Simulation summary

crystal & space group & system & theory & remark & result & measured \\
\hline
orthorhombic VNbO$_{4}$ & Cmmm, no. 65 & -1.6% (001) biaxial strain & PET-OMat-S (machine-learned potential) & - & V/N 11 Å3/atom & - \\
monoclinic HfMoO$_{4}$ & P2$_{1}$, no. 4 & - & r2SCAN & - & N(E) within ~0.4 eV of E$_{F}$ 0.368 states/eV per atom & - \\
monoclinic zinc metaphosphate & C2/c, no. 15 & applied [001]–[010] shear of +4.5% & PBE & - & calculated band gap 4.6 eV & - \\
rhombohedral PbSc$_{2}$B$_{2}$S$_{7}$ & R32, no. 155 & - & r2SCAN & - & crystal density 2.516 g/cm^3; ⟨d$_{NN}$⟩ 2.039 angstrom; lattice parameter a 6.236 angstrom; c lattice constant 31.93 angstrom; average distance from the S site to its first coordination shell 1.944 angstrom & - \\
tetragonal TiZr$_{3}$O$_{8}$ & I4/mmm, no. 139 & at a pressure of 2 GPa & PBE & - & V/N 11 Å3/atom & - \\
tetragonal CrMoO$_{6}$ & P4/mmm, no. 123 & - & LDA & - & enthalpy of formation -1.9 eV/atom & - \\
monoclinic CoPt$_{2}$RuSi$_{4}$ & Pm, no. 6 & at a pressure of 3 GPa & r2SCAN & - & lattice parameter a 5.411 angstrom; unit cell dimension b 3.294 angstrom; c lattice constant 6.107 angstrom; crystal density 10.11 g/cm^3; ⟨d$_{NN}$⟩ 2.340 angstrom; shortest Si–X distance (X in the first shell) 2.282 angstrom & - \\
tetragonal HZO & P$\bar{4}$m2, no. 115 & - & GW (G₀W₀@PBE) & - & calculated minimum direct band gap 5.922 eV & - \\
trigonal GaScB$_{2}$N$_{4}$ & P3m1, no. 156 & - & PBE & - & N(E) within ~0.2 eV of E$_{F}$ 0.597 states/eV per atom & - \\
tetragonal In$_{3}$P$_{2}$As & I$\bar{4}$m2, no. 119 & - & PBEsol & without LO-TO splitting & highest optical phonon frequency at Γ 315 1/cm & - \\
InN & F-43m & -2.4% biaxial strain in the (001) plane & PET-MAD-S 1.6 (machine-learned potential) & without LO-TO splitting & highest optical phonon frequency at Γ 489 1/cm & InN (F-43m): highest zone-centre phonon 457 cm⁻¹ (film, Raman scattering) \\
monoclinic Ta$_{3}$MoS$_{5}$Se$_{3}$ & Cm, no. 8 & - & PBE+D3(BJ) & - & V/N 19 Å3/atom & - \\